DFT results

Calculations on Zr<sub>Hf</sub> (6-fold site) in Ni<sub>4</sub>Hf<sub>3</sub>Si<sub>4</sub> in Immm, orthorhombic (substituted fraction x = 1/9) with PET-OMat-S (machine-learned potential) yield a substitution energy of -0.31 eV.
Calculations on SnAuPdSb(11-20) surface in P3m1, trigonal (film thickness 4.2 Å) with r²SCAN yield a surface energy of 0.62 J/m2.
Calculations on Cd2HgSeTe2 in P3m1 with PET-OMat-S (machine-learned potential) yield an energy of formation of -0.38 eV/atom.
Calculations on Cu<sub>Ir</sub> (next to 6 Ir and 6 Ta) in Ir<sub>5</sub>Ta<sub>4</sub> in I4/mmm, tetragonal (substituted fraction x = 1/15) with PBEsol yield a density of states within about 0.4 eV of the Fermi level of 0.663 states/eV per atom.
Calculations on GaInAsSb in Pmm2, orthorhombic with PBEsol yield a density of 5.575 g/cm³, a mean distance to the nearest neighbour of 2.582 Å, a mean distance from Ga to its 4 nearest neighbours of 2.579 Å and a mean distance from In to its 4 nearest neighbours of 2.710 Å.
With SCAN+rVV10, we obtain for AlGa<sub>2</sub>InS<sub>6</sub>(001) surface in C2/c, monoclinic (film thickness 6.2 Å) an electron affinity of 4.20 eV.
Calculations on SrCaMgAsSb in Cmc21 with PBEsol yield a bulk modulus of 40 GPa.
Experimentally, undoped In4Ba5S7Te4 (Imm2) has a band gap of 2.13 eV (optical absorption edge). Calculations on Tl<sub>In</sub> (next to 2 S) in In<sub>4</sub>Ba<sub>5</sub>S<sub>7</sub>Te<sub>4</sub> in Imm2, orthorhombic (substituted fraction x = 1/8) with HSE06 yield a calculated widest gap near the Fermi level of 1.798 eV and a calculated gap between filled and empty levels of 1.798 eV.
Calculations on Ga substituting for Sn in CaZnSn in F-43m (1 in 8) with LDA yield a density of states within about 0.4 eV of the Fermi level of 0.188 states/eV per atom.
With HSE06, we obtain for Pb<sub>Mo</sub> in AlPd<sub>6</sub>Mo in P4/mmm, tetragonal (substituted fraction x = 1/4) (remark: doubtful: it includes the strain energy of another functional's geometry) a substitution energy of -1.48 eV.
With SCAN, we obtain for Nb3Ir in Pm-3n a density of states within about 0.4 eV of the Fermi level of 0.670 states/eV per atom.
With HSE06, we obtain for ZrScGe(001) surface in P4/nmm, tetragonal (film thickness 7.5 Å) a calculated band gap of 0.00 eV.
With HISS, we obtain for the (110) surface of MnRh2Ga in Fm-3m (10.6 Å film) (remark: doubtful: it includes the strain energy of another functional's geometry) a surface energy of 1.92 J/m2.
With LDA, we obtain for Mo<sub>2</sub>AgLaO<sub>8</sub> in I-4, tetragonal (remark: doubtful) a mean electron mass of 1.55 m_e.
With r2SCAN-L, we obtain for Al<sub>3</sub>GaAsSb<sub>3</sub>(11-20) surface in P3m1, trigonal (film thickness 6.4 Å) an ionization energy of 5.20 eV.
With r2SCAN+D3(BJ), we obtain for neutral v<sub>Mo</sub> (site 2 of 3) in VMo<sub>3</sub>S<sub>6</sub>Se<sub>2</sub> in P3m1, trigonal (supercell size: 36 atoms, reference: pure elements) (remark: doubtful: it includes the strain energy of another functional's geometry) a defect formation energy of 6.11 eV.
Calculations on Ga<sub>2</sub>Pd<sub>3</sub>Ba<sub>3</sub>SiGe<sub>6</sub> in Fmm2, orthorhombic with r²SCAN yield a mean distance from Ga to its 5 nearest neighbours of 2.732 Å.
With r²SCAN, we obtain for AgCuF6 in C2 a calculated band gap of 0.00 eV.
With HSE06+D3(BJ), we obtain for Ta<sub>4</sub>SbS<sub>7</sub> in P-6m2, hexagonal (intermediate defect pair) (remark: doubtful: it includes the strain energy of another functional's geometry) an interaction energy of the pair (negative for attraction) of -0.048 eV.
With PBEsol, we obtain for a thin film exposing the (001) face of Al<sub>8</sub>Rh<sub>2</sub>Fe (around 11 Å in thickness, indices relative to the ordered structure's axes, outermost Al exchanged for Ga) a net moment of 0.06 μB/atom.
Calculations on Ni<sub>2</sub>Ir<sub>5</sub>Fe<sub>2</sub>(110) surface in C2/m, monoclinic (film thickness 10.6 Å) with HSE06 (remark: not the ground state) yield a work function of 4.66 eV.
With r²SCAN, we obtain for NaRbTeBr<sub>6</sub>(11-20) surface in P312, trigonal (film thickness 11.0 Å) (remark: doubtful: it includes the strain energy of another functional's geometry) a surface energy of 0.24 J/m2.
With MACE-MPA-0 (machine-learned potential), we obtain for Ag<sub>2</sub>KCs<sub>3</sub>Sb<sub>2</sub> in Pm, monoclinic a volume of 41.6 Å³/atom.
With HSE06, we obtain for Zr2AlSi2 in Immm (remark: doubtful: it includes the strain energy of another functional's geometry) an energy of formation of -0.83 eV/atom.